Calculated properties

We ran r2SCAN on La1 Pt4 Sr1 (F-43m, #216) and found that its dNN(Pt–Pt) is 2.76 Å, its shortest La–Pt bond length is 3.24 Å and its shortest Sr–Pt bond length is 3.24 Å.
We ran r2SCAN on O6 Sb1 Ti1 Y1 (P312, #149) and found that its DOS effective mass md* of the conduction band is 1.3 m_e, its conduction band effective density of states Nc at room temperature is 3.9e+19 per cm³, its energy separation between the two lowest conduction bands is 0.58 eV, its effective mass of holes is 4.7 m_e, its hole density-of-states effective mass is 15 m_e and its VB effective density of states at room temperature is 1.4e+21 per cm³.
We ran r2SCAN on Al1 C2 S1 Ta4 (P-6m2, #187) and found that its average Bader volume per Ta atom is 13.6 Å³, its average Bader volume per Al atom is 17.5 Å³, its average Bader volume per C atom is 11.1 Å³ and its average Bader volume per S atom is 17.6 Å³.
When Fe1 Ge1 Zr2 (P2_1/m, #11) is calculated with r2SCAN, the shortest Fe–Ge bond length is 2.56 Å and the shortest Zr–Fe bond length is 2.67 Å.
When CrHfVO6 (P42nm) is calculated with r2SCAN+U, the formation enthalpy is -2.78 eV atom⁻¹.
When Li1 Mn1 S4 Sn1 (Imma, #74) is calculated with r2SCAN, the average Bader volume per Li atom is 3.7 Å³, the average Bader volume per Mn atom is 10.4 Å³, the average Bader volume per Sn atom is 14.4 Å³ and the average Bader volume per S atom is 28.2 Å³.
When Ni2 Se4 W1 (I-42m, #121) is calculated with r2SCAN+rVV10, the PDOS(EF) of nickel 3d orbitals per eV per atom of Ni is 1.21, the PDOS(EF) of tungsten 5d orbitals per eV per atom of W is 0.31 and the PDOS(EF) of selenium 4p orbitals per eV per atom of Se is 0.29.
We ran r2SCAN+U on Cu1 O6 Sn1 Te1 (C2/c, #15) and found that its formation enthalpy is -1.26 eV atom⁻¹.
We ran r2SCAN on Al5 Er1 Pt3 (Pnma, #62) and found that its V/N is 16.9 Å3/atom. In the lab, Al5 Er1 Pt3 (Pnma) shows a volume of 16.74 Å³/atom (293 K, diffraction).
When Ti1 Zr1 (Pmc2_1, #26) is calculated with r2SCAN, the bare conduction-electron plasma energy Ep is 2.12 eV, the minimum unscreened plasma energy over polarizations is 1.59 eV, the energy of the lowest-lying plasmon is 9.42 eV, the localised surface plasmon Q factor (−ε1/ε2) for 633 nm light is 0.06, the absorptance averaged over the solar spectrum in the opaque limit is 37 % and the luminous transmittance of a 10 nm thick film is 16 %.
When F2 Na1 O2 V1 (P2_1, #4) is calculated with r2SCAN, the energy separation between the two highest valence bands is 0.39 eV.
We ran r2SCAN+rVV10 on CaSc4Sb5 (Immm) and found that its shear modulus is 31.9 GPa, its tensile modulus is 82.1 GPa, its transverse contraction ratio is 0.29, its theoretical density is 5.23 g/cm^3, its hydrostatic bulk modulus is 64.4 GPa and its AU is 1.9.
We ran r2SCAN on Co1 Ir3 La2 Si4 (P-4m2, #115) and found that its average Bader volume per La atom is 19.4 Å³, its average Bader volume per Co atom is 14.0 Å³, its average Bader volume per Ir atom is 23.8 Å³ and its average Bader volume per Si atom is 12.4 Å³.
When Mg2AuZn (Cmcm) is calculated with r2SCAN, the average Bader volume per Mg atom is 6.7 Å³, the average Bader volume per Au atom is 37.3 Å³ and the average Bader volume per Zn atom is 20.9 Å³.
We ran r2SCAN on Ru5 Ta4 Zn1 (P4/mmm, #123) and found that its PDOS(EF) of tantalum 5d orbitals per eV per atom of Ta is 0.71, its PDOS(EF) of ruthenium 4d orbitals per eV per atom of Ru is 0.57 and its PDOS(EF) of zinc 3d orbitals per eV per atom of Zn is 0.006.
We ran r2SCAN + SOC on Ga1 Se2 Te1 (Pm, #6) and found that its valence-band spin splitting is 2 meV, its spin-splitting coefficient αVB is 0.16 eV Å, its CB spin splitting is 29 meV and its coefficient α of the linear-in-k spin splitting in the conduction band is 0.45 eV Å.